{"formula": "L12-ordered CoPt₃", "experiment": "ordered moment = 1.64 μB (Cu3Au type, for Co, atomically ordered), ordered moment = 0.26 μB (L1_2 ordered, for Pt, bulk, chemically ordered, polarized neutron scattering)", "xc": "MS2", "spin magnetic moment of Co [μ_B]": 2.22, "spin magnetic moment of Pt [μ_B]": 0.19}
{"formula": "L12 TaRh3", "sg": "Pm-3m", "experiment": "volume = 14.38 Å³/atom (diffraction)", "xc": "BEEF-vdW", "V/N [Å³ per atom]": 15}
{"formula": "trigonal magnesium bismuthide", "experiment": "a = 4.666, c = 7.401 Å (D5_2 (La2O3 type))", "xc": "MS2", "lattice parameter a [Å]": 4.662, "unit cell dimension c [Å]": 7.323}
{"formula": "CsGdCdSe3", "sg": "Cmcm", "xc": "DFT-PBE", "spin magnetic moment of Gd [μ_B]": 6.89}
{"formula": "BaAg₂SnS₄", "sg": "I222, #23", "experiment": "a = 6.854, b = 7.127, c = 8.117 Å (diffraction, on the paper's own axes)", "xc": "DFT-PBEsol", "lattice parameter a [Å]": 6.763, "lattice parameter b [Å]": 7.105, "unit cell dimension c [Å]": 8.083}
{"formula": "B1 magnesium sulfide", "xc": "B3LYP", "stiffness matrix element C33 [GPa]": 131, "stiffness matrix element C44 [GPa]": 59.2, "stiffness matrix element C66 [GPa]": 59.2}
{"formula": "tetragonal CsAuBr₃ perovskite", "xc": "BLYP", "enthalpy of formation [eV per atom]": -1.0}
{"formula": "orthorhombic chrome carbide", "xc": "revPBE+D3", "stiffness matrix element C33 [GPa]": 548, "stiffness matrix element C44 [GPa]": 257, "stiffness matrix element C66 [GPa]": 272}